In5N2PAs2 in Cm, neutral As vacancy (site 2 of 2), 30-atom cell, from the pure elements / PBEsol / defect formation energy 0.9 eV
Mo1 S1 Te1 in P3m1, neutral point defect Mo_{Te} (site 1 of 3), 36-atom supercell / r2SCAN (remark: doubtful) / total spin magnetic moment of the cell 2 Bohr magnetons / largest local spin magnetic moment μ_spin 1.108 Bohr magnetons
TiSiC2 in P-4m2, (100) surface, 7.9 Å film / PBEsol / electron affinity χ 3.9 eV
Co11 Pb4 Si1 in Pm-3m / PBEsol / atomic volume 13 Å³/atom
Al5 W1 in P6322, point defect Re_{W}, 25% Re substitution / PBEsol / electronic density of states near the Fermi level (within about 0.4 eV) 0.208 states/eV per atom
Ag6 Ba2 Sr1 in P6/mmm / PBEsol / electronic density of states near the Fermi level (within about 0.4 eV) 0.399 states/eV per atom / G_Hill 17.04 GPa / Hill Young's modulus E_H 44.76 GPa / stiffness matrix element C11 79.77 GPa / stiffness matrix element C12 47.83 GPa / stiffness matrix element C13 26.90 GPa
BaCaZnTe3 in Cmcm / HSE06 / calculated largest gap near E_F 2.111 eV / calculated HOMO-LUMO gap 2.111 eV
O1 S2 Y2 in P21/c / r2SCAN+rVV10 / atomic volume 19 Å³/atom [experiment: volume 19.20 Å³/atom (293 K, diffraction)]
S2 Sb6 Se6 Te1 in Cm / rev-vdW-DF2 / heat of formation -0.3 eV atom⁻¹
Cu2 O5 W1 in C2/m, point defect N_{O} (4-fold site), 1/20 substitution / r2SCAN / total spin magnetic moment of the cell 5 Bohr magnetons / largest local spin magnetic moment μ_spin 0.679 Bohr magnetons
B1 Pd1 Pt2 in Cmcm, (110) facet, 9.7 Å slab / r2SCAN / calculated band gap 0.0 eV
TaMoTe4 in Pmn21 / HSE06+D3(BJ) / electronic density of states near the Fermi level (within about 0.4 eV) 0.321 states/eV per atom
Se4 Sr5 Te1 in I4/mmm / HSE06 / calculated band gap 2.7 eV
Pt8 Sn1 in I4/mmm / HSE06 (remark: doubtful: it includes the strain energy of another functional's geometry) / heat of formation -0.2 eV atom⁻¹
γ′-Ni3Al / PBEsol / electronic density of states near the Fermi level (within about 0.4 eV) 0.950 states/eV per atom / DOS spin polarization near E_F -25.00 % / largest local spin magnetic moment μ_spin 0.256 Bohr magnetons [experiment: ordered moment 0.075 μB (cubic Cu3Au type (L1_2), for Ni, magnetisation)]
O6 Sc3 V1 in R-3 / OFR2 (remark: doubtful: it includes the strain energy of another functional's geometry) / heat of formation -3.4 eV atom⁻¹
TiS in P63/mmc, Se substituting for S, 6.25% Se / PBEsol / electronic density of states near the Fermi level (within about 0.4 eV) 0.562 states/eV per atom
Sc3ZnAl3Ge2 in P-62m / MACE-MPA-0 (machine-learned potential) / lowest Γ-point phonon frequency excluding acoustic modes (imaginary reported as negative) 114.5 1/cm
Ca2 Pd3 Zn1 in R-3m, neutral point defect Pd_{Zn}, 24-site supercell, all Δμ = 0 relative to the elemental phases / SevenNet-l3i5 (machine-learned potential) / defect formation energy 0.1 eV
Mo1 P2 in Cmc21, point defect Al_{Mo}, 1/12 substitution / HSE06 / ΔE_sub 2.9 eV
Ni1 Pt3 Rh1 in Cm / r2SCAN / magnetic moment per atom 0.6 μB per atom
Fe2 Ni1 Pd1 Pt2 in Cm, (010) facet, 3.8 Å slab / PBEsol / E_vac − E_F 5.1 eV
BiSb3Se4Te2 in Cm / rVV10 / calculated largest gap near E_F 0.200 eV / calculated HOMO-LUMO gap 0.200 eV
Hf2NiSi2 in C2/m, neutral Hf vacancy (8-fold site), 30-atom cell, from the pure elements / PBEsol / defect formation energy 4.1 eV